DFT results

Li6ZnO4 (P42/nmc) by LDA+U -> harmonic mean of the directional hole effective masses 1.718 m0
VS2 (Pa-3), +1% biaxial strain in the (001) plane by PBEsol -> max. atomic spin moment m_s 1.425 Bohr magnetons, elastic strain energy 2.201 meV/atom, mean in-plane stress (negative in compression) 2.359 GPa
AlH3 (aluminium hydride) (Pnnm) by PBEsol -> a 5.425 angstrom, b-axis lattice constant 7.355 angstrom, c-axis length 5.751 angstrom, mass density 1.303 g/cm³, ⟨d_NN⟩ 1.713 angstrom, shortest bond length from Al to its first coordination sphere 1.692 angstrom; vs measured: a = 5.381, b = 7.356, c = 5.775 Å (293 K, diffraction, on the paper's own axes); AlH3 (R-3c): density 1.42 g/cm³
Ca1 Cl4 Cu1, two-dimensional structure by PBEsol -> net spin moment 0.17 Bohr magnetons per atom